Computed values

formula  space group  case  method  remark  result  expt.
NiBrI  R3m  -  LDA  -  maximum local spin moment 1.192 μ_B  -
Li6MnCl8  Fm-3m  -  PBE  -  maximum local spin moment 4.346 μ_B; Hill-averaged Poisson ratio 0.253; polycrystalline longitudinal sound velocity 4.650 km/s; transverse acoustic velocity v_T in polycrystalline form 2.675 km/s; Debye temperature derived from elastic moduli 333.8 K  -
VSeTe  P-3m1  free-standing 2D crystal, 2 monolayers  PBE+D3(BJ)  -  maximum local spin moment 0.831 μ_B  -
Fe2SeTe  P4mm  sheet, 1 layer  rev-vdW-DF2  -  maximum local spin moment 1.776 μ_B  -
ZnFe2HfO6  R3  -  PBEsol+U  -  maximum local spin moment 4.119 μ_B  -
NiCu  P-6m2  (11-20) slab, film thickness 7.4 Å  PBEsol  -  maximum local spin moment 0.495 μ_B  -
ScFeCl6  R3  -  HSEsol  -  maximum local spin moment 4.088 μ_B  -
NbS2Cl2  C2/m  neutral niobium vacancy, 30-atom simulation cell  PBE+D3(BJ)  -  maximum local spin moment 0.166 μ_B  -
Na4Ni2AlGaF14  C2/m  -  r2SCAN  not the ground state  maximum local spin moment 1.720 μ_B  -
InAlPSb  R3m  neutral phosphorus vacancy, 28-atom simulation cell  HSE06  -  maximum local spin moment 0.075 μ_B  -
Na2NiAlF7 weberite  -  -  r2SCAN  -  maximum local spin moment 1.723 μ_B  Na2NiAlF7 (phase not stated): ordered moment = 1.1 μB (for Ni, 4.2 K, neutron diffraction)
TiGeO4  Cmmm  neutral germanium vacancy, 24-atom simulation cell  PBE  doubtful  maximum local spin moment 0.824 μ_B  -
CdCl2-type nickel diiodide  -  -  LDA  not the ground state  maximum local spin moment 1.132 μ_B  ordered moment = 1.6 μB (for Ni, 4.2 K, neutron diffraction)
Ba3TiFe2O9  P-3m1  -  LAK  -  maximum local spin moment 3.922 μ_B  -
BaCuF4  Cmc21  (010) slab, film thickness 7.1 Å  HSE06  doubtful  maximum local spin moment 0.831 μ_B  -
ZrO2  P42/nmc  neutral Zr vacancy, 24-atom cell  LDA  -  maximum local spin moment 0.550 μ_B  -
SrTi2B2O7  R32  -  PBEsol  -  maximum local spin moment 0.872 μ_B  -
ordered In0.5Ga0.5As  P3m1  neutral indium vacancy (site 1 of 3), 48-atom simulation cell  revPBE+D3(BJ)  -  maximum local spin moment 0.633 μ_B  -
K4IrO4  I4/m  -  r²SCAN+D3(BJ)-ATM  -  maximum local spin moment 1.171 μ_B  -
MoPtS3Se  Pm  free-standing 2D crystal, 2 monolayers  rVV10  -  maximum local spin moment 0.000 μ_B  -
AgP2VSe6  C2  -  rev-vdW-DF2  -  maximum local spin moment 1.888 μ_B  -
Na2CuF4  P21/c  -  mBJ  -  maximum local spin moment 0.863 μ_B  -
BP  -  O substituting for P in a sheet, 1 in 16  PBEsol  -  maximum local spin moment 0.051 μ_B  -
lithium chromium oxide  C2/m  -  PBE  -  maximum local spin moment 2.292 μ_B  LiCrO2 (R-3m): ordered moment = 2.68 μB (for Cr, neutron diffraction)
MnSbSe2I  C2/m  -  LDA  -  maximum local spin moment 4.607 μ_B  -
FeCo3Si4  R3  -  LDA  -  maximum local spin moment 0.278 μ_B  -
Sr4AlTaO8  C2/m  N substituting for O (next to 1 Ta), 12.5% N  PBE  doubtful  maximum local spin moment 0.558 μ_B  -
wurtzite magnesium telluride  P63mc  neutral magnesium vacancy, 36-atom simulation cell  PBE  -  maximum local spin moment 0.201 μ_B  -
Al2TaVO8  Cm  neutral oxygen vacancy (site 7 of 8), 36-atom simulation cell  PBEsol  doubtful  maximum local spin moment 0.859 μ_B  -
CdI2-type manganese diiodide  -  free-standing 2D crystal, 2 monolayers  WC  not the ground state  maximum local spin moment 4.479 μ_B  -
ordered Hf0.25Zr0.75O2  P-4m2  yttrium-on-zirconium substitution (site 2 of 2), 1-in-12 replacement  PBE  -  maximum local spin moment 0.044 μ_B  -
ordered Mg0.75Zn0.25O  P21/m  nitrogen-on-oxygen substitution (next to 3 Mg and 3 Zn), 1-in-16 replacement  PBE  -  maximum local spin moment 0.388 μ_B  -